Simulation summary

monoclinic Cr₄Sn₂O₉F₂ (space group C2/m)
functional: PBE+U
lattice parameter along the a axis: 14.71 Å
lattice constant b: 3.788 Å
lattice constant c: 10.35 Å
conventional-cell β: 133.9 °

orthorhombic Cd₃F₂Br₂Cl₂ (space group Fmmm)
functional: DFT-PBE
lattice parameter along the a axis: 8.621 Å
lattice constant b: 10.79 Å
lattice constant c: 11.58 Å
ρ_calc: 3.735 g/cm³
average nearest-neighbour interatomic distance: 2.408 Å
d_min(F–first shell): 2.155 Å

cubic HgTe (space group F4̄3m)
functional: DFT-PBEsol
lattice parameter along the a axis: 6.518 Å
ρ_calc: 7.872 g/cm³
average nearest-neighbour interatomic distance: 2.822 Å
d_min(Hg–first shell): 2.822 Å
largest Hg–ligand distance in the first coordination shell: 2.822 Å
measured: a = 6.453 Å, density 8.081 g/cm³ (single crystal, 290 K)

trigonal ordered InSe₀.₇₅S₀.₂₅ (space group P3m1)
functional: PBE+D3(BJ)
lattice parameter along the a axis: 3.999 Å
lattice constant c: 16.48 Å
ρ_calc: 5.298 g/cm³
average nearest-neighbour interatomic distance: 2.630 Å

monoclinic V₃CuP₄O₁₆ (space group Pm)
functional: PBE+U
lattice parameter along the a axis: 4.935 Å
lattice constant b: 5.928 Å
lattice constant c: 10.00 Å
conventional-cell β: 91.90 °

tetragonal ordered SrHf₀.₅Ti₀.₅O₃ (space group I4/m)
functional: DFT-PBEsol
lattice parameter along the a axis: 5.600 Å
lattice constant c: 8.042 Å
ρ_calc: 6.551 g/cm³
average nearest-neighbour interatomic distance: 2.098 Å
d_min(Ti–first shell): 1.959 Å
largest Ti–ligand distance in the first coordination shell: 1.964 Å

orthorhombic La₂HgPbSi₂ (space group Imm2), -0.75% [100] uniaxial strain
functional: DFT-PBEsol
lattice parameter along the a axis: 4.345 Å
lattice constant b: 4.586 Å
lattice constant c: 15.16 Å
ρ_calc: 8.155 g/cm³
average nearest-neighbour interatomic distance: 2.794 Å
d_min(Si–first shell): 2.475 Å

trigonal ordered Ga₀.₅Al₀.₅N (space group P3m1), biaxial ε∥ = +0.8%, (0001) plane
functional: DFT-PBEsol
lattice parameter along the a axis: 3.172 Å
lattice constant c: 10.14 Å
ρ_calc: 4.688 g/cm³
average nearest-neighbour interatomic distance: 1.917 Å
d_min(Al–first shell): 1.900 Å
largest Al–ligand distance in the first coordination shell: 1.918 Å

Pd2TeSe3 (space group Pc), -4.5% biaxial strain in the (001) plane
functional: rev-vdW-DF2
lattice parameter along the a axis: 6.086 Å
lattice constant b: 6.030 Å
ρ_calc: 7.346 g/cm³
average nearest-neighbour interatomic distance: 2.503 Å
d_min(Te–first shell): 2.619 Å
perpendicular strain ε⊥ along the (001) normal: 11.54 %

WTiSi2 (space group Pmc21)
functional: DFT-PBEsol
lattice parameter along the a axis: 3.924 Å
lattice constant b: 4.816 Å
lattice constant c: 5.992 Å
ρ_calc: 8.443 g/cm³
average nearest-neighbour interatomic distance: 2.484 Å
d_min(Ti–first shell): 2.501 Å

rhombohedral Fe₃Co₂Pd₂ (space group R3m), -1.2% [0001] uniaxial strain
functional: DFT (LDA)
lattice parameter along the a axis: 2.586 Å
lattice constant c: 42.34 Å
ρ_calc: 10.12 g/cm³
average nearest-neighbour interatomic distance: 2.445 Å
d_min(Fe–first shell): 2.358 Å
largest Fe–ligand distance in the first coordination shell: 2.603 Å

CsTlP2S6 (space group Imm2), +1.2% biaxial strain in the (100) plane
functional: DFT-PBEsol
lattice parameter along the a axis: 7.060 Å
lattice constant b: 9.171 Å
lattice constant c: 8.461 Å
ρ_calc: 3.587 g/cm³
average nearest-neighbour interatomic distance: 2.294 Å
d_min(S–first shell): 1.981 Å

LiInIr4O8 (space group F-43m)
functional: DFT-PBE
lattice parameter along the a axis: 8.885 Å
ρ_calc: 9.646 g/cm³
average nearest-neighbour interatomic distance: 2.092 Å

trigonal MgCuZn₄O₆ (space group P3m1), at a pressure of 2 GPa
functional: DFT-PBE
lattice parameter along the a axis: 3.263 Å
lattice constant c: 15.72 Å
ρ_calc: 5.102 g/cm³
average nearest-neighbour interatomic distance: 1.980 Å
d_min(Mg–first shell): 1.968 Å
largest Mg–ligand distance in the first coordination shell: 1.992 Å

cubic ordered Zn₀.₂₅Cd₀.₇₅O (space group P4̄3m)
functional: DFT-PBE
lattice parameter along the a axis: 4.994 Å
ρ_calc: 6.221 g/cm³
average nearest-neighbour interatomic distance: 2.089 Å
d_min(O–first shell): 2.012 Å
largest O–ligand distance in the first coordination shell: 2.217 Å

hexagonal BN (space group P6̄m2)
functional: rev-vdW-DF2
lattice parameter along the a axis: 2.511 Å
lattice constant c: 6.477 Å
ρ_calc: 2.331 g/cm³
average nearest-neighbour interatomic distance: 1.449 Å
d_min(B–first shell): 1.449 Å
largest B–ligand distance in the first coordination shell: 1.449 Å
measured: a = 2.504, c = 6.661 Å (α, hexagonal); BN (phase not stated): density 2.25 g/cm³ (300 K)

orthorhombic TlCoO₂ (space group Pna2₁)
functional: PBE+U
lattice parameter along the a axis: 5.994 Å
lattice constant b: 7.279 Å
lattice constant c: 5.817 Å

rhombohedral ordered Sn₀.₁₂₅Si₀.₈₇₅C (space group R3m)
functional: DFT-PBE
lattice parameter along the a axis: 3.156 Å
lattice constant c: 62.22 Å
ρ_calc: 3.818 g/cm³
average nearest-neighbour interatomic distance: 1.903 Å

Cs2EuAs5 (space group Cmc21)
functional: PBE+U
lattice parameter along the a axis: 8.300 Å
lattice constant b: 10.71 Å
lattice constant c: 12.26 Å

wurtzite GaAs (space group P63mc), +2.4% biaxial strain in the (0001) plane
functional: DFT-PBE
lattice parameter along the a axis: 4.147 Å
lattice constant c: 6.625 Å
ρ_calc: 4.868 g/cm³
average nearest-neighbour interatomic distance: 2.504 Å
d_min(Ga–first shell): 2.504 Å
largest Ga–ligand distance in the first coordination shell: 2.527 Å
measured: unstrained GaAs (F-43m): density 5.3 g/cm³ (298 K); unstrained GaAs (P63mc): a = 3.989, c = 6.564 Å (powder)

tetragonal GeS₂ (space group I4̄2d), biaxial ε∥ = -0.5%, (110) plane
functional: DFT-PBEsol
lattice parameter along the a axis: 5.570 Å
lattice constant c: 8.992 Å
ρ_calc: 3.255 g/cm³
average nearest-neighbour interatomic distance: 2.235 Å
d_min(S–first shell): 2.235 Å
largest S–ligand distance in the first coordination shell: 2.236 Å
measured: unstrained GeS2 (I-42d): a = 5.48, c = 9.143 Å (diffraction); unstrained GeS2 (β (low-temperature form)): density 2.99 g/cm³

La2Cl3Br3 (space group Pm)
functional: DFT-PBEsol
lattice parameter along the a axis: 7.472 Å
lattice constant b: 4.376 Å
lattice constant c: 7.736 Å
ρ_calc: 4.644 g/cm³
average nearest-neighbour interatomic distance: 2.968 Å
conventional-cell β: 118.1 °

monoclinic MnZnSb₂O₇ (space group C2), -0.8% [010] uniaxial strain
functional: DFT-PBE
lattice parameter along the a axis: 6.394 Å
lattice constant b: 9.590 Å
lattice constant c: 5.388 Å
ρ_calc: 4.808 g/cm³
average nearest-neighbour interatomic distance: 1.959 Å
d_min(Sb–first shell): 1.916 Å

orthorhombic TiWO₅ (space group Amm2), biaxial ε∥ = +2.4%, (001) plane
functional: DFT-PBEsol
lattice parameter along the a axis: 3.851 Å
lattice constant b: 3.892 Å
lattice constant c: 12.49 Å
ρ_calc: 5.529 g/cm³
average nearest-neighbour interatomic distance: 1.906 Å
d_min(W–first shell): 1.816 Å

MgSn3Zn2O6 (space group Pm)
functional: PBE+D3(BJ)
lattice parameter along the a axis: 4.973 Å
lattice constant b: 3.334 Å
lattice constant c: 11.34 Å
ρ_calc: 5.367 g/cm³
average nearest-neighbour interatomic distance: 2.033 Å
conventional-cell β: 92.64 °

tetragonal ordered Hf₀.₂₅Zr₀.₇₅O₂ (space group P4̄m2), biaxial ε∥ = +1%, (001) plane
functional: DFT-PBEsol
lattice parameter along the a axis: 3.614 Å
lattice constant c: 10.29 Å
ρ_calc: 7.170 g/cm³
average nearest-neighbour interatomic distance: 2.081 Å
d_min(O–first shell): 2.074 Å
largest O–ligand distance in the first coordination shell: 2.084 Å

monoclinic ordered Ta₂.₅Nb₀.₅VC₄ (space group P2/m)
functional: DFT-r2SCAN
lattice parameter along the a axis: 6.224 Å
lattice constant b: 3.125 Å
lattice constant c: 8.794 Å
ρ_calc: 11.61 g/cm³
average nearest-neighbour interatomic distance: 2.185 Å
conventional-cell β: 90.05 °

monoclinic ordered ZnGe₀.₅Si₀.₅N₂ (space group Pc), -1% [001] uniaxial strain
functional: DFT-PBEsol
lattice parameter along the a axis: 5.116 Å
lattice constant b: 6.354 Å
lattice constant c: 5.284 Å
ρ_calc: 5.559 g/cm³
average nearest-neighbour interatomic distance: 1.842 Å
d_min(Ge–first shell): 1.842 Å

tetragonal ordered Sn₀.₅Si₀.₅O₂ (space group I4₁md)
functional: DFT-PBE
lattice parameter along the a axis: 6.467 Å
lattice constant c: 5.936 Å
ρ_calc: 5.639 g/cm³
average nearest-neighbour interatomic distance: 1.823 Å

hexagonal LiIO₃, +2% [0001] uniaxial strain
functional: DFT-PBEsol
lattice parameter along the a axis: 5.395 Å
lattice constant c: 5.164 Å
ρ_calc: 4.640 g/cm³
average nearest-neighbour interatomic distance: 1.881 Å
d_min(I–first shell): 1.832 Å
largest I–ligand distance in the first coordination shell: 1.832 Å
measured: unstrained LiIO3 (E2_3, P63): a = 5.48, c = 5.17 Å; unstrained LiIO3 (α, hexagonal, P63): density 4.5 g/cm³ (293 K)

monoclinic Co₃Ni₂Si₁₀ (space group C2/m), +1% [001] uniaxial strain
functional: DFT-PBEsol
lattice parameter along the a axis: 6.524 Å
lattice constant b: 3.754 Å
lattice constant c: 15.70 Å
ρ_calc: 5.022 g/cm³
average nearest-neighbour interatomic distance: 2.293 Å
d_min(Si–first shell): 2.272 Å

trigonal GaAl₂P₃ (space group P3m1), biaxial ε∥ = -1%, (112̄0) plane
functional: DFT-PBEsol
lattice parameter along the a axis: 3.839 Å
lattice constant c: 9.362 Å
ρ_calc: 2.986 g/cm³
average nearest-neighbour interatomic distance: 2.347 Å
d_min(P–first shell): 2.344 Å
largest P–ligand distance in the first coordination shell: 2.359 Å